First-principles data

HISS gives S_Se (4-fold site) in orthorhombic barium triselenide (space group Cmcm) (8.33% S substitution) a calculated width of the largest electronic gap close to E_F of 1.599 eV and a calculated HOMO-LUMO gap of 1.599 eV. Experiment gives undoped BaSe3 (P-421m) a band gap of 1.6 eV (powder, optical absorption edge). DD-RSH-CAM predicts that Cl_i^{0} in trigonal RbCdInCl6 (space group P312) (simulation box of 27 atoms) has a calculated width of the largest electronic gap close to E_F of 5.181 eV, a calculated HOMO-LUMO gap of 5.181 eV, a net spin magnetic moment per cell of 1 μ_B and a highest spin moment of any atom of 0.612 μ_B. DSH gives Te_Po in orthorhombic K3TaSe2Po2 (space group Fmm2) (1/8 substitution) a calculated width of the largest electronic gap close to E_F of 2.767 eV and a calculated HOMO-LUMO gap of 2.767 eV. HSE06 gives Sb substituting for Ge in pyrochlore Lu2Ge2O7 (space group Fd-3m) (1 in 8) a calculated width of the largest electronic gap close to E_F of 4.090 eV and a calculated HOMO-LUMO gap of 0.000 eV. evGW@r2SCAN gives Te_S (next to 1 S) in monoclinic BaPd2S4 (space group P2_1/m) (1/32 substitution) (remark: doubtful: the step to a band edge, which was taken from another method's bands, may not hold here) a calculated width of the largest electronic gap close to E_F of 1.966 eV and a calculated HOMO-LUMO gap of 1.966 eV. MS0 gives Te_Se in chalcopyrite silver aluminum selenide (1/16 substitution) a calculated width of the largest electronic gap close to E_F of 1.703 eV and a calculated HOMO-LUMO gap of 1.703 eV. Experimentally, undoped AgAlSe2 (I-42d) has a band gap of 2.55 eV. r²SCAN predicts that N substituting for O (site 5 of 8) in Hf2SnGeO8 (space group Pm) (1 in 16) has a calculated width of the largest electronic gap close to E_F of 1.226 eV and a calculated HOMO-LUMO gap of 1.226 eV. SCAN predicts that triclinic Mo4SSe3Te4 (space group P1) has a calculated width of the largest electronic gap close to E_F of 0.615 eV and a calculated HOMO-LUMO gap of 0.615 eV. HISS gives Au_i^{0} in triclinic RbAuI4O12 (space group P1) (simulation box of 36 atoms) a calculated width of the largest electronic gap close to E_F of 2.821 eV, a calculated HOMO-LUMO gap of 2.821 eV, a net spin magnetic moment per cell of 1 μ_B and a highest spin moment of any atom of 0.613 μ_B. When undoped RbAuI4O12 (C2) is measured, the band gap is 2.5 eV. HSE06+D3(BJ) predicts that monoclinic Bi2Sb2STe5 (space group Cm) has a calculated width of the largest electronic gap close to E_F of 0.710 eV and a calculated HOMO-LUMO gap of 0.710 eV. LDA gives Sn substituting for Ga in Ga2Se2Te (space group I41md) (1 in 16) (remark: doubtful) a calculated width of the largest electronic gap close to E_F of 0.715 eV. HSE06 predicts that Zn_Ga (site 1 of 3) in orthorhombic InGa5P4As2 (space group C222) (1/10 substitution) has a calculated width of the largest electronic gap close to E_F of 1.586 eV and a calculated HOMO-LUMO gap of 0.000 eV.